DFT results

Calculations on Al<sub>3</sub>Ge (space group #225) with PET-OMat-S (machine-learned potential) (remark: without LO-TO splitting) yield a highest optical phonon frequency at Γ of 229 1/cm.
With GGA-PBEsol, we obtain for MoTi<sub>3</sub>Si<sub>2</sub> (space group #65) (remark: without LO-TO splitting) a highest optical phonon frequency at Γ of 378 1/cm.
Calculations on MoNbAs<sub>2</sub> (space group #44) with PET-OMat-S (machine-learned potential) (remark: without LO-TO splitting) yield a highest optical phonon frequency at Γ of 273 1/cm.
Calculations on Sn<sub>3</sub>TaS<sub>5</sub>Se<sub>3</sub> (space group #6) (in the unit cell of VSn<sub>3</sub>S<sub>5</sub>Se<sub>3</sub>) with r2SCAN+rVV10 (remark: without LO-TO splitting) yield a highest optical phonon frequency at Γ of 343 1/cm.
With GFN1-xTB (tight binding), we obtain for SnSi<sub>3</sub> (space group #156) (remark: without LO-TO splitting) a highest optical phonon frequency at Γ of 495 1/cm.
Calculations on SnCdAg<sub>2</sub>Te<sub>4</sub> (space group #121) with PET-OMat-S (machine-learned potential) (remark: without LO-TO splitting) yield a highest optical phonon frequency at Γ of 170 1/cm.
With GGA-PBEsol, we obtain for Zn<sub>3</sub>RuFe<sub>2</sub> (space group #123) (remark: without LO-TO splitting) a highest optical phonon frequency at Γ of 267 1/cm.
Calculations on scheelite calcium tungsten oxide (strained +2.25% in shear between [110] and [001]) with PET-MAD-S 1.6 (machine-learned potential) (remark: without LO-TO splitting) yield a highest optical phonon frequency at Γ of 934 1/cm. In the lab, unstrained CaWO4 (I41/a) shows a highest zone-centre phonon of 911 cm⁻¹ (room-temperature Raman scattering).
Calculations on InLa<sub>3</sub>O (space group #123) with GGA-PBEsol (remark: without LO-TO splitting) yield a highest optical phonon frequency at Γ of 333 1/cm.
With rVV10, we obtain for VW<sub>3</sub>Se<sub>4</sub>Te<sub>4</sub> (space group #25) (remark: without LO-TO splitting) a highest optical phonon frequency at Γ of 292 1/cm.
With GGA-PBEsol, we obtain for ZnCd<sub>3</sub>S<sub>3</sub>Te (space group #6) (+1% biaxial strain parallel to (010)) (remark: without LO-TO splitting) a highest optical phonon frequency at Γ of 296 1/cm.
With HSEsol, we obtain for Co<sub>3</sub>Fe<sub>2</sub>Si (space group #164) (remark: without LO-TO splitting) a highest optical phonon frequency at Γ of 330 1/cm.
With r²SCAN, we obtain for PbZr<sub>2</sub>HfO<sub>8</sub> (space group #121) (under 5 GPa pressure) (remark: without LO-TO splitting) a highest optical phonon frequency at Γ of 698 1/cm.
Calculations on FrPtF6 (space group R-3m) (+2% biaxial strain in the (0001) plane) with PET-MAD-S 1.6 (machine-learned potential) (remark: doubtful: it relaxed to a cell whose proportions differ from the given one's by over 8%; without LO-TO splitting) yield a highest optical phonon frequency at Γ of 626 1/cm.
With r²SCAN, we obtain for MoNbW<sub>8</sub> (space group #2) (-4.5% biaxial strain parallel to (001)) (remark: without LO-TO splitting) a highest optical phonon frequency at Γ of 296 1/cm.
Calculations on orthorhombic BaCaMo$_4$O$_8$ (space group Amm2) (uniaxial strain ∥ [001]: +3.6%, transverse dimensions constant) with PET-OMat-S (machine-learned potential) (remark: doubtful: it relaxed to a cell whose proportions differ from the given one's by over 8%; without LO-TO splitting) yield a highest optical phonon frequency at Γ of 557 1/cm.
Calculations on In3GaAl2N6 (space group P3m1) with GGA-PBEsol (remark: without LO-TO splitting) yield a highest optical phonon frequency at Γ of 779 1/cm.
With PET-OMat-S (machine-learned potential), we obtain for Al<sub>4</sub>GaN<sub>2</sub>P<sub>3</sub> (space group #119) (remark: without LO-TO splitting) a highest optical phonon frequency at Γ of 577 1/cm.
With PET-OMat-S (machine-learned potential), we obtain for In<sub>3</sub>Rh<sub>2</sub> (space group #164) (-2.4% axial strain along [0001] at fixed cross-section) (remark: without LO-TO splitting) a highest optical phonon frequency at Γ of 214 1/cm.
Calculations on CdSr<sub>2</sub>Sb<sub>2</sub> (space group #36) (+0.5% strain applied along the [001] axis) with HSE (remark: without LO-TO splitting) yield a highest optical phonon frequency at Γ of 151 1/cm.
Calculations on ScYCS (space group #187) with GGA-PBEsol (remark: without LO-TO splitting) yield a highest optical phonon frequency at Γ of 567 1/cm.
With MACE-MPA-0 (machine-learned potential), we obtain for yttria (space group #194) (remark: without LO-TO splitting) a highest optical phonon frequency at Γ of 559 1/cm. Experiment gives Y2O3 (Ia-3) a highest zone-centre phonon of 592 cm⁻¹ (powder, Raman).
With GAM, we obtain for cesium peroxide (space group #64) (+1.5% strain applied along the [010] axis) (remark: without LO-TO splitting) a highest optical phonon frequency at Γ of 754 1/cm. When unstrained CsO (Immm) is measured, the highest zone-centre phonon is 742.5 cm⁻¹ (powder, Raman).
With r²SCAN, we obtain for thallium(I) hexafluorophosphate (space group #148) (remark: without LO-TO splitting) a highest optical phonon frequency at Γ of 793 1/cm.